Volume: calculated and measured

### huntite-type GdFe3(BO3)4
| source | value | notes |
|---|---|---|
| lab | 9.87 Å³/atom | 297 K, diffraction |
| r²SCAN | 10.01 Å³/atom | calculated |
| PBE+U | 10.38 Å³/atom | calculated |
| r²SCAN+U, at 300 K with vibrations | 10.15 Å³/atom | calculated |
| LDA | 9.6 Å³/atom | calculated |
| PBE0 | 10.02 Å³/atom | calculated |
| HSE | 10.02 Å³/atom | calculated |
| AM05 | 10 Å³/atom | calculated |
| GGA-PBE | 10.31 Å³/atom | calculated |

### C4H10O3S (P21/c)
| source | value | notes |
|---|---|---|
| lab | 8.80 Å³/atom | 150 K, diffraction |
| r²SCAN+rVV10 | 8.41 Å³/atom | calculated |

### CH6ClN2NaO2 (Pmn21)
| source | value | notes |
|---|---|---|
| lab | 11.08 Å³/atom | 117 K, diffraction |
| r²SCAN+rVV10 | 10.7 Å³/atom | calculated |

### orthorhombic LiTiO(PO4)
| source | value | notes |
|---|---|---|
| lab | 10.67 Å³/atom | diffraction |
| r²SCAN+rVV10 | 10.54 Å³/atom | calculated |
| CHGNet 0.3.0 (machine-learned potential) | 11.04 Å³/atom | calculated |
| LDA | 10.27 Å³/atom | calculated |
| r²SCAN | 10.66 Å³/atom | calculated |
| r²SCAN+U | 10.67 Å³/atom | calculated |